{"formula": "tetragonal LiZn2ScSe4", "sg": "I-42m", "xc": "HISS", "remark": "without LO-TO splitting", "top optical phonon [cm-1]": 354}
{"formula": "TlSe-type In0.5Ga0.5Se", "xc": "DFT (PBEsol)", "remark": "without LO-TO splitting", "top optical phonon [cm-1]": 270}
{"formula": "MnAl", "sg": "Pm-3m", "case": "-1% biaxial strain in the (111) plane", "xc": "r2SCAN meta-GGA", "remark": "without LO-TO splitting", "top optical phonon [cm-1]": 321}
{"formula": "CaZn2S2Te", "sg": "P3m1", "xc": "DFT (PBEsol)", "remark": "without LO-TO splitting", "top optical phonon [cm-1]": 322}
{"formula": "trigonal MgScCuP2", "sg": "P3m1", "xc": "PET-MAD-S 1.6 (machine-learned potential)", "remark": "without LO-TO splitting", "top optical phonon [cm-1]": 358}
{"formula": "cubic MnPd2Ga", "sg": "Fm-3m", "xc": "DFT (PBEsol)", "remark": "without LO-TO splitting", "top optical phonon [cm-1]": 221}
{"formula": "orthorhombic ordered Ga0.25In0.75N", "sg": "Pmn2_1", "xc": "PET-OMAD-S (machine-learned potential)", "remark": "without LO-TO splitting", "top optical phonon [cm-1]": 615}
{"formula": "hexagonal InGaO3", "sg": "P63/mmc", "xc": "DFT (PBEsol)", "remark": "without LO-TO splitting", "top optical phonon [cm-1]": 650}
{"formula": "tetragonal ordered CuIn0.5Al0.5Se2", "sg": "I-4", "case": "+1.5% biaxial strain in the (001) plane", "xc": "SevenNet-l3i5+D3(BJ) (machine-learned potential)", "remark": "without LO-TO splitting", "top optical phonon [cm-1]": 343}
{"formula": "CsRbLiInH6", "sg": "P3m1", "xc": "DFT (PBEsol)", "remark": "without LO-TO splitting", "top optical phonon [cm-1]": 1328}
{"formula": "InTe", "sg": "P-3m1", "xc": "r2SCAN+D3(BJ)", "remark": "without LO-TO splitting", "top optical phonon [cm-1]": 205}
{"formula": "SrMgPt2Ga4", "sg": "Amm2", "xc": "DFT (PBEsol)", "remark": "without LO-TO splitting", "top optical phonon [cm-1]": 215}
{"formula": "orthorhombic ordered Cd0.5Mg0.5S0.5Se0.5", "sg": "Pmm2", "xc": "r2SCAN meta-GGA", "remark": "without LO-TO splitting", "top optical phonon [cm-1]": 331}
{"formula": "rhombohedral RbNaLiP", "sg": "R3m", "xc": "PET-OMat-S (machine-learned potential)", "remark": "without LO-TO splitting", "top optical phonon [cm-1]": 315}
{"formula": "cubic aluminum orthovanadate", "sg": "F-43m", "case": "at 3 GPa", "xc": "DFT (PBEsol)", "remark": "without LO-TO splitting", "top optical phonon [cm-1]": 1079}
{"formula": "tetragonal ScZrN2", "sg": "P4/mmm", "case": "-1.5% uniaxial strain along [110], other dimensions held", "xc": "PET-OMAD-S (machine-learned potential)", "remark": "without LO-TO splitting", "top optical phonon [cm-1]": 570}
{"formula": "orthorhombic MoPAs", "sg": "Cmc2_1", "xc": "PET-MAD-S 1.6 (machine-learned potential)", "remark": "without LO-TO splitting", "top optical phonon [cm-1]": 382}
{"formula": "tetragonal Al4CN2O", "sg": "I-42m", "case": "at 3 GPa", "xc": "r2SCAN meta-GGA", "remark": "without LO-TO splitting", "top optical phonon [cm-1]": 857}
{"formula": "tetragonal YMoGe", "sg": "P4/nmm", "case": "on the lattice of YTaGe", "xc": "r2SCAN meta-GGA", "remark": "doubtful; without LO-TO splitting", "top optical phonon [cm-1]": 238}
{"formula": "cubic ZrPd3", "sg": "Pm-3m", "case": "on the lattice of TiPd3", "xc": "r2SCAN meta-GGA", "remark": "without LO-TO splitting", "top optical phonon [cm-1]": 239}
{"formula": "V2GeC", "sg": "P63/mmc", "xc": "HSE06 hybrid DFT", "remark": "without LO-TO splitting", "top optical phonon [cm-1]": 673}
{"formula": "MoWV4", "sg": "F-43m", "xc": "HSE06 hybrid DFT", "remark": "without LO-TO splitting", "top optical phonon [cm-1]": 462}
{"formula": "tetragonal aluminium antimonide", "sg": "P4_2/mnm", "lab value": "AlSb (F-43m): highest zone-centre phonon = 319 cm⁻¹ (infrared reststrahlen reflectivity)", "xc": "DFT (PBEsol)", "remark": "without LO-TO splitting", "top optical phonon [cm-1]": 327}
{"formula": "monoclinic W3Ge5As", "sg": "C2", "case": "on the lattice of Ta3Ge5As", "xc": "PET-MAD-S 1.6 (machine-learned potential)", "remark": "without LO-TO splitting", "top optical phonon [cm-1]": 246}
{"formula": "SnGe5", "sg": "Imm2", "case": "+3% biaxial strain in the (010) plane", "xc": "GFN1-xTB (tight binding)", "remark": "without LO-TO splitting", "top optical phonon [cm-1]": 231}
{"formula": "rhombohedral Na2RuBr6", "sg": "R-3", "xc": "r2SCAN+rVV10", "remark": "without LO-TO splitting", "top optical phonon [cm-1]": 227}
{"formula": "NaInH4", "sg": "Cmcm", "xc": "PET-MAD-S 1.6+D3(BJ) (machine-learned potential)", "remark": "without LO-TO splitting", "top optical phonon [cm-1]": 1746}
{"formula": "orthorhombic zinc metagermanate", "sg": "Amm2", "xc": "r2SCAN+D3(BJ)-ATM", "remark": "without LO-TO splitting", "top optical phonon [cm-1]": 853}
{"formula": "BaCrO3", "sg": "Pm-3m", "case": "on the lattice of BaMoO3", "xc": "MACE-MPA-0 (machine-learned potential)", "remark": "without LO-TO splitting", "top optical phonon [cm-1]": 318}
{"formula": "BeSO4", "sg": "I-4", "xc": "DFT (PBEsol)", "remark": "without LO-TO splitting", "top optical phonon [cm-1]": 1114}
{"formula": "orthorhombic Be2C3", "sg": "Pnnm", "xc": "DFT (PBEsol)", "remark": "without LO-TO splitting", "top optical phonon [cm-1]": 1862}
{"formula": "Ge9Si5", "sg": "R3m", "xc": "PET-OMAD-S (machine-learned potential)", "remark": "without LO-TO splitting", "top optical phonon [cm-1]": 459}